Computed values

| Crystal | Space group | Theory | Result | measured |
|---|---|---|---|---|
| NaAl(CO3)2 | R3 | DFT-HSE06 | calculated Eg (direct) 7.06 eV | - |
| Ba2Ca3Y4O11 | C2/m | DFT-PBE | calculated Eg (direct) 3.34 eV | - |
| FrCsTe | P-62m | DFT-HSE06 | calculated Eg (direct) 2.13 eV | - |
| Bi2Sb4Te7Se2 | P-3m1 | DFT-HSE06 | calculated Eg (direct) 0.23 eV | - |
| BaPb2IF5 | P4/nmm | DFT-r2SCAN | calculated Eg (direct) 3.73 eV | - |
| Rb2FePd2Se4 | Fmmm | r²SCAN+rVV10 | calculated Eg (direct) 0.75 eV | - |
| Rb4BaAs2 | Pnma | r²SCAN+rVV10 | calculated Eg (direct) 0.67 eV | - |
| strontium cyanate (SrC2O2N2) | P21/c | DFT-HSE06 | calculated Eg (direct) 3.83 eV | - |
| Cu2MgS2 | P-3m1 | DFT-HSE06 | calculated Eg (direct) 2.17 eV; mass per unit volume 4.56 g cm⁻³; formation energy ΔEcp relative to the most competing phases 34 meV/atom | - |
| lutetium(III) nitride (LuN) | Fm-3m | DFT-HSE06 | calculated Eg (direct) 1.54 eV | smallest direct gap = 1.55 eV (optical absorption edge) |
| RbLuHfO4 | Pmmn | HSEsol | calculated Eg (direct) 5.43 eV; calculated Eg (with SOC) 5.39 eV; mass per unit volume 6.81 g cm⁻³; formation energy ΔEcp relative to the most competing phases 30 meV/atom | - |
| CsAu3Se2 | P-3m1 | DFT-HSE06 | calculated Eg (direct) 2.98 eV | - |
| Pt3BrCl5 | C2/m | DFT-HSE06 | calculated Eg (direct) 2.81 eV | - |
| HgWTe2 | P-6m2 | DFT-HSE06 | calculated Eg (direct) 1.51 eV | - |
| α-dipotassium tetrabromozincate | - | r²SCAN+rVV10 | calculated Eg (direct) 4.27 eV | - |
| Sr2SiO3(CO3) | P21 | DFT-HSE06 | calculated Eg (direct) 6.68 eV | - |
| KAlSiO4 | I-4 | DFT-HSE06 | calculated Eg (direct) 6.44 eV | - |
| Cd2GeSe4 | Pnma | HSEsol | calculated Eg (direct) 1.30 eV; mass per unit volume 5.77 g cm⁻³; formation energy ΔEcp relative to the most competing phases 44 meV/atom | - |
| LiAlGeO4 | Imma | DFT-HSE06 | calculated Eg (direct) 5.97 eV | - |
| SrB2O4 | C2 | DFT-HSE06 | calculated Eg (direct) 6.97 eV | - |
| uranyl dibromide (UO2Br2) | Pnma | DFT-HSE06 | calculated Eg (direct) 2.65 eV | - |
| Rb2BaOs2O7 | I4/mmm | DFT-r2SCAN | calculated Eg (direct) 0.94 eV | - |
| SrGeP2 | I-42d | DFT-HSE06 | calculated Eg (direct) 1.88 eV | - |
| BaCrSe3 | P21 | DFT-r2SCAN | calculated Eg (direct) 1.12 eV | - |
| BaAgCuS2 | I-4m2 | DFT-HSE06 | calculated Eg (direct) 2.04 eV | - |
| LiLa2FeO6 | R-3 | r²SCAN+U | calculated Eg (direct) 1.88 eV | - |
| PMCA CZGeSe | - | HSEsol | calculated Eg (direct) 0.69 eV; mass per unit volume 5.67 g cm⁻³; formation energy ΔEcp relative to the most competing phases 18 meV/atom | Cu2ZnGeSe4 (tetragonal): density = 5.54 g/cm³ (calculated from lattice parameters); Cu2ZnGeSe4 (I-4): band gap = 1.38 eV (powder, diffuse reflectance) |
| Cs2RbAs | P63/mmc | DFT-HSE06 | calculated Eg (direct) 0.77 eV | - |
| aluminium monoxycarbide (Al2CO) | Pmc21 | DFT-HSE06 | calculated Eg (direct) 3.59 eV | - |
| La2SeS2 | Pnma | DFT-HSE06 | calculated Eg (direct) 1.54 eV; mass per unit volume 5.34 g cm⁻³; formation energy ΔEcp relative to the most competing phases 24 meV/atom | - |
| LiBiO2 | C2/c | DFT-r2SCAN | calculated Eg (direct) 2.91 eV | - |
| BaSrCuNbO6 | F-43m | DFT-r2SCAN | calculated Eg (direct) 1.18 eV | - |